Calculated properties

crystal & symmetry & system & experiment & theory & remark & result \\
\hline
I-42d SiO2(100) on I-42d CdSnAs2(110) & - & - & - & r2SCAN+rVV10 & - & ideal work of separation 0.59 J/m²; interface dipole barrier 0.80 eV \\
Ca-Ag-Zn compound Ca$_{4}$AgZn$_{2}$ & I4/mmm & - & - & r²SCAN & - & principal component of the electric field gradient at the zinc site -0.55 ×10²¹ V/m²; η$_{Q}$(Zn) 0.30; magnitude of the Zn quadrupole coupling constant 1.64 MHz; highest ν$_{NQR}$(Zn) 0.483 MHz \\
lanthanum ruthenium iodide (La$_{3}$RuI$_{3}$) & P2$_{1}$/m & conduction electrons & - & r2SCAN + SOC & The undoped crystal's own electrons and holes change the coefficient by 10 μV/K or more up to 10²⁰ per cm³ at 300 K, up to 10²¹ at 600 K and up to 10²¹ at 900 K, and the second set's often at heavier doping and lower temperature too. Those values, of which some even have their sign reversed, hang on the overlap, and on giving electrons and holes the same relaxation time. r2SCAN can close a real gap & thermopower at 300 K for a doping level of 1e+19 cm⁻³ -3 μV/K; thermopower at 300 K for a doping level of 1e+21 cm⁻³ -28 μV/K \\
potassium pyrovanadate & C2/m & - & - & GW (G0W0@r2SCAN) & - & calculated E$_{g}$ 6.1 eV \\
LuRh4B4 & P42/nmc & - & - & r²SCAN & - & unscreened plasma energy (minimum over polarisation directions) 3.41 eV; lowest volume plasmon energy E$_{p}$ 19.09 eV; width of the photon-energy range with hyperbolic dispersion 0.00 eV \\
strontium zinc arsenide (SrZn$_{2}$As$_{2}$) & P$\bar{3}$m1 & $\mathrm{Zn_{As}}$ & - & HSE & - & (1+/2+) double donor level above the valence band 0.06 eV; (1+/2+) double donor level below the conduction band 1.08 eV; (0/1+) donor level above the valence band 0.43 eV; (0/1+) donor level below the conduction band 0.71 eV; (1-/0) acceptor level above the valence band 0.62 eV; (1-/0) acceptor level below the conduction band 0.53 eV \\
LaAgMo2O8 & I-4 & - & - & r²SCAN & - & O c-axis RMS displacement at 298 K 0.111 Å; O RMS displacement ⊥ c at 298 K 0.109 Å \\
Zr-Pd-Au-Al compound Zr$_{3}$PdAu$_{2}$Al$_{3}$ & P$\bar{6}$2m & - & - & r²SCAN & - & principal component of the electric field gradient at the gold site -16.6 ×10²¹ V/m²; η$_{Q}$(Au) 0.00; magnitude of the Au quadrupole coupling constant 219 MHz; highest ν$_{NQR}$(Au) 110 MHz \\
potassium lithium mercury fluoride (K$_{3}$Li$_{2}$HgF$_{8}$) & P$\bar{3}$m1 & - & - & HSE & - & largest magnitude of the magnetisation integrated over one Hg-centred atomic sphere 0.30 μB; largest magnitude of the magnetisation integrated over one F-centred atomic sphere 0.10 μB \\
lutetium bismuth oxide (Lu$_{2}$BiO$_{2}$) & I4/mmm & - & - & r²SCAN & - & fraction of daylight transmitted by a 10-nm-thick film 82 % \\
lanthanum gold antimonide (LaAuSb) & P6$_{3}$/mmc & hole carriers & - & r2SCAN + SOC & The undoped crystal's own electrons and holes change the coefficient by 10 μV/K or more up to 10²⁰ per cm³ at 300 K, up to 10²⁰ at 600 K and up to 10²⁰ at 900 K, and the second set's often at heavier doping and lower temperature too. Those values, of which some even have their sign reversed, hang on the overlap, and on giving electrons and holes the same relaxation time. r2SCAN can close a real gap & highest power factor normalised by the relaxation time at 300 K 2.2 ×10¹⁰ W/(m K² s); highest power factor normalised by the relaxation time at 900 K 13 ×10¹⁰ W/(m K² s) \\
D024 Ni$_{3}$Ti & - & hole carriers & - & r2SCAN + SOC & The undoped crystal's own electrons and holes change the coefficient by 10 μV/K or more up to 10²¹ per cm³ at 300 K, up to 10²¹ at 600 K and up to 10²¹ at 900 K, and the second set's often at heavier doping and lower temperature too. Those values, of which some even have their sign reversed, hang on the overlap, and on giving electrons and holes the same relaxation time & thermopower at 900 K for a doping level of 1e+18 cm⁻³ 9 μV/K; thermopower at 900 K for a doping level of 1e+19 cm⁻³ 9 μV/K; thermopower at 900 K for a doping level of 1e+20 cm⁻³ 10 μV/K; thermopower at 900 K for a doping level of 1e+21 cm⁻³ 17 μV/K \\
manganese vanadium selenide (Mn$_{2}$VSe$_{4}$) & C2/m & - & - & r2SCAN + SOC & - & Mn orbital moment for magnetization along [0.31 0 1] 0.019 μB; V orbital moment for magnetization along [0.31 0 1] -0.020 μB; orbital moment μ$_{L}$ of Mn for b-axis magnetisation 0.017 μB \\
R$\bar{3}$m MgB$_{9}$N (10$\bar{1}$1)/I4/mmm Bi$_{2}$O$_{2}$Se (112) interface & - & - & - & r2SCAN+rVV10 & - & ideal work of separation 1.68 J/m²; smallest cross-interface atomic separation 1.45 Å; interface dipole barrier 0.46 eV \\
calcium nickel iridium antimonide (Ca$_{2}$NiIrSb$_{2}$) & Ibam & 193Ir nuclear gamma resonance (NGR) spectrum & - & r²SCAN & - & Ir quadrupole splitting -1.42 mm/s; principal component of the electric field gradient at the iridium site -9.16 ×10²¹ V/m²; η$_{Q}$(Ir) 0.23 \\
HgIInSe & P3m1 & - & - & r2SCAN+rVV10 & - & principal component of the electric field gradient at the mercury site -28.5 ×10²¹ V/m²; η$_{Q}$(Hg) 0.00; magnitude of the Hg quadrupole coupling constant 267 MHz; highest ν$_{NQR}$(Hg) 133 MHz \\
chalcopyrite GeSb$_{2}$Zn & - & - & - & HSE06 + SOC & - & intrinsic Seebeck coefficient at 300 K with DOS scattering -447 μV/K; intrinsic Seebeck coefficient at 900 K with DOS scattering -23 μV/K \\
CuSCN & Pbca & on the r2SCAN structure & CuSCN (rhombohedral beta-CuSCN, R3m): smallest direct gap = 3.84 eV (film, UV-vis absorption) & G0W0@r2SCAN & - & calculated direct gap E$_{g}$^dir 4.02 eV \\
barium nickel oxide (Ba$_{3}$NiO$_{4}$) & R$\bar{3}$ & - & - & r2SCAN+U & - & effective mass of electrons 19.00 m_0 \\
MnAl2 & P4/mmm & - & - & r2SCAN + SOC & - & m$_{orb}$(Mn) for M ∥ c 0.017 μB; Mn orbital moment for magnetization along the a axis 0.018 μB \\
V-Fe-Ni compound V$_{6}$Fe$_{5}$Ni & Immm & - & - & r2SCAN + SOC & - & Ni orbital moment for magnetization along the a axis 0.028 μB \\
Ni3Pt & Pmm2 & - & - & r2SCAN + SOC & - & m$_{orb}$(Pt) for M ∥ c 0.088 μB; orbital moment μ$_{L}$ of Pt for b-axis magnetisation 0.086 μB \\
Sr-Ag-Au compound SrAg$_{3}$Au$_{2}$ & P6/mmm & 197Au nuclear gamma resonance (NGR) spectrum & - & r²SCAN & - & Au quadrupole splitting -2.43 mm/s; principal component of the electric field gradient at the gold site -22.9 ×10²¹ V/m²; η$_{Q}$(Au) 0.00 \\
lanthanum rhodium iridium germanide (La$_{2}$Rh$_{3}$IrGe$_{4}$) & P$\bar{4}$m2 & 193Ir nuclear gamma resonance (NGR) spectrum & - & r²SCAN & - & Ir quadrupole splitting -1.03 mm/s; principal component of the electric field gradient at the iridium site -6.71 ×10²¹ V/m²; η$_{Q}$(Ir) 0.00 \\
Sm2(CN2)3 & C2/m & at 600 K & - & r²SCAN & - & lattice thermal conductivity (k$_{L}$) 4.3 W/m-K; lattice thermal conductivity without isotope scattering 4.4 W/m-K; phonon thermal conductivity for a grain size of 100 nm 3.5 W/m-K; lattice contribution to the thermal diffusivity 1.7 mm²/s \\
Sr-Cu-Al compound Sr$_{2}$CuAl & Amm2 & - & - & r²SCAN & - & unscreened plasma frequency 3.01 eV; Fermi-surface rms average of v$_{F}$ 4.99 ×10⁵ m/s; resistivity–mean free path product (ρλ) 29.3 ×10⁻¹⁶ Ω m²; smallest principal plasma frequency 1.62 eV; largest principal plasma frequency 4.67 eV; electrical resistivity times electron mean free path (ρ·λ) for transport along the best axis 13.2 ×10⁻¹⁶ Ω m² \\
Mg6Pt2Ag & P-3m1 & - & - & r²SCAN & - & principal component of the electric field gradient at the platinum site -2.96 ×10²¹ V/m²; η$_{Q}$(Pt) 0.00 \\
strontium nickel iridium oxide (SrNiIrO$_{6}$) & P312 & 193Ir nuclear gamma resonance (NGR) spectrum & - & r²SCAN & - & Ir quadrupole splitting 1.61 mm/s; principal component of the electric field gradient at the iridium site 10.4 ×10²¹ V/m²; η$_{Q}$(Ir) 0.06 \\
Ba-Au compound Ba$_{3}$Au$_{2}$ & R$\bar{3}$ & 197Au nuclear gamma resonance (NGR) spectrum & - & r²SCAN & - & Au quadrupole splitting -0.90 mm/s; principal component of the electric field gradient at the gold site -8.25 ×10²¹ V/m²; η$_{Q}$(Au) 0.38 \\
Co-Pt compound CoPt$_{4}$ & I4/m & - & - & r²SCAN & - & principal component of the electric field gradient at the platinum site -2.76 ×10²¹ V/m²; η$_{Q}$(Pt) 0.78 \\
Cu (111) bonded to lithium niobate-structured LiTaO$_{3}$ (11$\bar{2}$0) & - & - & - & r2SCAN+rVV10 & this method failed a lab check: a work of adhesion's change between two substrates & ideal work of separation 0.73 J/m²; work of adhesion (capped at twice the metal surface energy) 0.73 J/m²; Young–Dupré contact angle 127 deg \\
manganese cobalt germanide (MnCoGe) & P$\bar{6}$2m & - & - & r2SCAN + SOC & - & m$_{orb}$(Mn) for M ∥ c 0.018 μB; Mn orbital moment for magnetization along the a axis 0.021 μB \\